DFT results

- ScGa2Al2N5 in R3m: HSE12 lowest optical-branch frequency at the BZ center (negative for an imaginary mode) 67.69 cm-1
- NaAsS2 in C2/c: HSE06 hybrid DFT calculated minimum direct band gap 1.959 eV; vs measured: NaAsS2 (P21/c): band gap = 2.23 eV
- Ca2LaAlN in P4/mmm, #123, in the Ca2LaInN lattice: DFT-LDA density of states within about 0.2 eV of the Fermi energy 0.987 states/eV per atom
- ordered AlP0.8As0.2 in I-4, #82: DFT (PBEsol) E_f -0.5 eV per atom
- Al5Bi3Se3 in Pmm2, #25: DFT (PBEsol) average volume per atom 30 Å3/atom
- Sc2WB6 in P6/mmm: r2SCAN meta-GGA density of states within about 0.2 eV of the Fermi energy 0.112 states/eV per atom
- GeSiC2 in P-4m2, +3% biaxial strain in the (001) plane: DFT (PBEsol) energy relative to the unstrained structure 22.71 meV/atom, mean in-plane normal stress in the tension-positive convention 10.70 GPa
- HgBr3 in C2, #5: DFT (PBEsol) (remark: without LO-TO splitting) highest-frequency Γ mode without LO–TO splitting 191 cm-1